{"formula": "BaSrCaMoO6", "sg": "F-43m", "xc": "r2SCAN+rVV10", "volume [Å³/atom]": 14.3}
{"formula": "Zr2Cu", "sg": "I4/mmm, No. 139", "xc": "DFT-r2SCAN", "volume [Å³/atom]": 19.3, "measured": "volume 19.33 Å³/atom (diffraction)"}
{"formula": "La2IrGa", "sg": "P21/m", "xc": "r2SCAN+rVV10", "volume [Å³/atom]": 25.8}
{"formula": "Y4SbS2", "sg": "Cmcm, No. 63", "xc": "DFT-r2SCAN", "volume [Å³/atom]": 24.8}